* AgLi₂Sn (F4̄3m, No. 216): MACE-MPA-0 (machine-learned potential) frequency of the lowest Γ-point optical mode (negative values denote imaginary frequencies) 117.5 cm^-1
* Pb2MoWO8 (I-4), -1% uniaxial strain along [110]: DFT-PBE (remark: doubtful) hole effective mass (harmonic mean over directions) 1.482 m0
* Al₂NP (R3m, No. 160), +1.6% strain applied along the [11̄00] axis: DFT-r2SCAN elastic strain energy 2.016 meV/atom, longitudinal stress in uniaxial tension (+) or compression (−) 2.708 GPa
* Al₂CS (P3m1, No. 156), biaxially strained by -2.4% in the (112̄0) plane: DFT-HSE06 computed bandgap energy 2.3 eV
* Cl₂CsNa (R3̄m, No. 166), +3% biaxial strain parallel to (0001), zero out-of-plane strain: PET-OMAD-S (machine-learned potential) elastic strain energy 5.858 meV/atom, half-trace of the in-plane stress tensor (compression negative) 0.981 GPa
* S₅Se₃W₄ (P3m1, No. 156), biaxially strained by -3% in the (0001) plane: DFT (LDA) hole effective mass (harmonic mean over directions) 1.430 m0
* Co₂MgO₃ (Imm2, No. 44): rigid-ion Morse (force field) (remark: not the ground state) compression modulus 119 GPa
* TiTaNi2Al4 (Pmm2), +1.5% shear strain between [001] and [010]: DFT-PBEsol N(E_F) 0.658 states/eV per atom, elastic strain energy 0.250 meV/atom, shear stress component 0.379 GPa
* monoclinic MnS₄Sb₂: r2SCAN+rVV10 lattice constant a 12.57 angstrom, b lattice parameter 3.802 angstrom, c 15.05 angstrom, mass density 4.316 g cm⁻³, mean nearest-neighbour (NN) spacing 2.511 angstrom, cell angle beta (conventional cell) 114.0 degrees [experiment: a = 12.747, b = 3.799, c = 15.106 Å (single crystal, single-crystal X-ray diffraction, on the paper's own axes); MnS4Sb2 (Pnma): density = 4.512 g/cm³ (single crystal, 295 K, X-ray density, single-crystal X-ray diffraction)]
* AsSb₃Se₃ (R3m, No. 160), +2.4% strain applied along the [11̄00] axis: r2SCAN+rVV10 (remark: doubtful) hole effective mass (harmonic mean over directions) 0.970 m0
* BInP₂ (P3m1, No. 156), +1% strain applied along the [0001] axis: DFT-PBEsol cell volume per atom 18 Å³/atom
* CoNiSi4 (R-3m), -1% biaxial strain in the (0001) plane: PET-OMat-S (machine-learned potential) cell volume per atom 13 Å³/atom
* Hf₂SSe₃, two-dimensional (2D) nanosheet, in-plane strain: +1.5%, biaxial: CHGNet 0.3.0 (machine-learned potential) (remark: without LO-TO splitting) highest phonon wavenumber at q = 0 (without LO–TO splitting) 236 cm^-1
* L11 CoPt (R3̄m, No. 166): DFT-PBEsol total magnetic moment per atom 1.1 μ_B/atom [experiment: CoPt (tetragonal, P4/mmm): saturation moment per atom = 1.18 μB (low temperature)]
* LaMnPb₂ (I4/mmm, No. 139): DFT-PBE (remark: not the ground state) mass density 9.094 g cm⁻³, mean nearest-neighbour (NN) spacing 3.115 angstrom, lattice constant a 4.701 angstrom, c 20.10 angstrom, average La-site bond length (12 nearest neighbors) 3.443 angstrom
* Al2PAs (Cm), +1.6% biaxial strain in the (001) plane: DFT-PBE lattice constant a 6.993 angstrom, b lattice parameter 12.12 angstrom, c 6.846 angstrom, mass density 2.919 g cm⁻³, mean nearest-neighbour (NN) spacing 2.423 angstrom, minimum first-shell distance around P 2.398 angstrom